Computed values

Calculations on Sr₂NaSiI (P4mm) with DFT-PBEsol (remark: without LO-TO splitting) yield a highest zone-center phonon frequency of 279 cm⁻¹.
Calculations on MnIr (P4/mmm) ((001) plane strained biaxially by +2.4%) with SCAN yield a volume of 13.2 Å³ per atom. As measured, unstrained MnIr (P4/mmm) has a volume of 13.53 Å³/atom (diffraction).
With DFT (LDA), we obtain for TiP₂S₆ (Fdd2) (remark: doubtful: it relaxed to a cell whose proportions differ from the given one's by over 8%) a volume of 23.4 Å³ per atom. Experimentally, it has a volume of 24.13 Å³/atom (diffraction).
Calculations on Sn₂SSe₃ (P2/m) with PBE+D3(BJ) yield a hole mass (harmonic mean over directions) of 0.671 m_e.
With PET-OMat-S (machine-learned potential), we obtain for Cd₄MgTe₅ (I4̄m2) an elastic constant C44 of 18.07 GPa.
Calculations on VCoS₄ (Cmmm) with revPBE yield a density of states within about 0.2 eV of the Fermi level of 0.625 states/eV per atom.
With DFT (r2SCAN), we obtain for L12 Pt₃Cr (Pm3̄m) a net magnetic moment of 0.75 μB per atom. As measured, it has a saturation moment per atom of 0.545 μB (Cu3Au type, 0 K, ordered state).
Calculations on MnP-type nickel monogermanide (uniaxial strain ∥ [001]: -1.5%) with DFT (LDA) yield a density of states within about 0.2 eV of the Fermi level of 0.276 states/eV per atom, an energy relative to the unstrained cell of 1.119 meV/atom and a uniaxial stress, positive in tension of -1.839 GPa.
Calculations on SrBaOsO4 (I4mm) with DFT-PBEsol yield a density of 8.022 g/cm³, a mean distance to the nearest neighbour of 2.150 Å, a lattice constant a of 3.900 Å, a lattice constant c of 13.04 Å and a mean distance from the Ba site to its first shell of neighbours of 2.521 Å.
With HSE06@PBE, we obtain for In₇Te₁₀ (R32) ((112̄0) plane strained biaxially by -2.4%) a theoretical smallest direct gap of 1.626 eV.
With optB88-vdW, we obtain for Ti₂Hf₃N₅ (R3̄m) (uniaxial strain ∥ [112̄0]: +1%) a density of states within about 0.2 eV of the Fermi level of 0.410 states/eV per atom.
Calculations on Fe₄Mn (I4/mmm) with PET-OMat-S (machine-learned potential) yield a volume of 11.1 Å³ per atom.